DFT results

We ran r2SCAN+rVV10 on Ru5Ni [P-6m2] (+3.6% uniaxial strain along [1-100]) and found that its mean atomic volume is 13 Å³/atom. We ran DFT-PBEsol on SrIn2O4 [Pnma] (-3% biaxial strain in the (010) plane) and found that its mean atomic volume is 13 Å³/atom. As measured, unstrained SrIn2O4 (Pnma) has a volume of 13.10 Å³/atom (diffraction). When Al3NiNb2 [R-3m] is calculated with PET-OMat-S (machine-learned potential), the mean atomic volume is 15 Å³/atom. We ran BEEF-vdW on MoWPbSrO8 [I-4] and found that its mean atomic volume is 16 Å³/atom. We ran DFT-HSE06 on LuNbS4 [P2/c] and found that its mean atomic volume is 21 Å³/atom. We ran DFT-r2SCAN on VAu3Se4 [P-43m] and found that its mean atomic volume is 27 Å³/atom. We ran PET-MAD-S 1.6 (machine-learned potential) on TaMgN2 [R-3m] and found that its mean atomic volume is 10 Å³/atom. When Al2B2P3Sb [R3m] is calculated with BLYP, the mean atomic volume is 19 Å³/atom. When BiBaNa [P4/nmm] is calculated with vdW-DF3-opt2, the mean atomic volume is 36 Å³/atom. Experimentally, BiBaNa (P-62m) has a volume of 36.16 Å³/atom (diffraction). When SrSeO4 [I41/a] (-1.5% biaxial strain in the (001) plane) is calculated with PET-MAD-S 1.6 (machine-learned potential), the mean atomic volume is 14 Å³/atom. Experimentally, unstrained SrSeO4 (P21/c) has a volume of 14.52 Å³/atom (diffraction). We ran DFT-HSE06 on TlZnRhI6 [P312] and found that its mean atomic volume is 39 Å³/atom. We ran rev-vdW-DF2 on PdIrSc2 [P4/mmm] and found that its mean atomic volume is 17 Å³/atom. When Y3Ca [P4/mmm] is calculated with SCAN, the mean atomic volume is 35 Å³/atom. We ran WC on Au2Hf3 [I4/mmm] and found that its mean atomic volume is 19 Å³/atom. We ran DFT (LDA) on MgNiO2 [P4/mmm] (remark: doubtful) and found that its mean atomic volume is 9 Å³/atom. We ran optB88-vdW on Lu2S3 (lutetium sulfide) [C2/c] and found that its mean atomic volume is 24 Å³/atom. We ran DFT-r2SCAN on SnPd8Ge [C2/m] and found that its mean atomic volume is 17 Å³/atom. When Pb2Ge3SeTe4 [Imm2] is calculated with DFT-PBEsol, the mean atomic volume is 28 Å³/atom. We ran DFT-HSE06 on Pt5Ba [P6/mmm] and found that its mean atomic volume is 19 Å³/atom. We ran DFT (LDA) on Bi2CuAgSe4 [I-4] (at p = 4 GPa) and found that its mean atomic volume is 27 Å³/atom. When YPb2 [Cmcm] (-0.75% biaxial strain in the (100) plane) is calculated with DFT-HSE06, the mean atomic volume is 28 Å³/atom. When unstrained YPb2 (Cmcm) is measured, the volume is 27.77 Å³/atom (diffraction). We ran PET-OMat-S (machine-learned potential) on NiCN2 (nickel carbodiimide) [Cmcm] and found that its mean atomic volume is 10 Å³/atom. When NiCN2 (P63/mmc) is measured, the volume is 9.98 Å³/atom (293 K, diffraction). We ran DFT-r2SCAN on SnHgAg2Te4 [I-42m] and found that its mean atomic volume is 34 Å³/atom. When NbTiP2 [P-3m1] is calculated with DFT-r2SCAN, the mean atomic volume is 16 Å³/atom. We ran HISS+SOC on Mo2WTaC4 [P2/m] and found that its mean atomic volume is 10 Å³/atom. When In2CuAgAu2 [C2] is calculated with DFT-PBEsol, the mean atomic volume is 18 Å³/atom. When Ga2ZnCuBa [I-4m2] is calculated with DFT-HSE06, the mean atomic volume is 22 Å³/atom. When TaNb2W2Ti [Cmmm] is calculated with r2SCAN+SOC, the mean atomic volume is 17 Å³/atom. When Ba2CoSn [R3m] is calculated with vdW-DF-cx (remark: doubtful), the mean atomic volume is 36 Å³/atom. We ran optB88-vdW on Sn2Ag2Ba [I4/mmm] (-0.75% isotropic strain within the (100) plane) and found that its mean atomic volume is 28 Å³/atom. Experiment gives unstrained Sn2Ag2Ba (I4/mmm) a volume of 26.26 Å³/atom (diffraction). When YCaSe2 [R-3m] is calculated with DFT-r2SCAN, the mean atomic volume is 25 Å³/atom. We ran r2SCAN-L on CoIrMnGe [F-43m] and found that its mean atomic volume is 13 Å³/atom.